Calculated properties

Formula  Space group  Case  expt.  Functional  Result
CaP2  P21/m  -  -  PBEsol  enthalpy of formation -0.78 eV per atom
Hf2WSn3  R-3m  -  -  PET-OMAD-S (machine-learned potential)  lowest q = 0 optical phonon frequency ν_opt (minus sign if imaginary) -71.04 cm⁻¹
CoNi5  P4/mmm  uniaxial strain ε = +0.8% along [110]  -  r2SCAN  lowest q = 0 optical phonon frequency ν_opt (minus sign if imaginary) 112.2 cm⁻¹
Na2YBiO4  P2/m  -  -  OFR2  enthalpy of formation -2.12 eV per atom
YNiHgSi2  I-4m2  -  -  HISS  atomic volume 17.1 Å³ per atom
Al3PAsSb  P3m1  -  -  r2SCANh  calculated lowest direct band-gap energy E_dir 1.618 eV
Al6Sn5  R-3c  -  -  PBEsol  enthalpy of formation 0.14 eV per atom
MgAsSe2Br  C2/m  on the lattice of MgSbSe2Br  -  HSE06  calculated lowest direct band-gap energy E_dir 1.640 eV
Li2LaAlTe4  P2/m  -  -  r2SCAN  lowest q = 0 optical phonon frequency ν_opt (minus sign if imaginary) -82.31 cm⁻¹
zirconium diselenide  R-3m  -  ZrSe2 (P-3m1): smallest direct gap 1.61 eV  r2SCAN0  calculated lowest direct band-gap energy E_dir 2.780 eV
Y3SeP2  Immm  -  -  PBEsol+U+SOC  DOS near EF (about ±0.2 eV) 0.250 states/eV per atom
YCu2Pb  Fm-3m  -  -  PET-OMAD-S (machine-learned potential)  Hill-averaged shear modulus GH 27.47 GPa; VRH Young's modulus 74.00 GPa; c11 105.9 GPa; c12 67.96 GPa; c44 35.18 GPa; VRH Poisson's ratio 0.347